First-principles data

1. ordered Hf0.25Zr0.5Ti0.25S2 (P2): HSE06+D3 computed band gap 1.50 eV
2. alpha-UO3 (P-3m1): PBEsol+U computed band gap 2.02 eV [experiment: UO3 (P-3m1): band gap 2.26 eV (film, UV-vis spectroscopy)]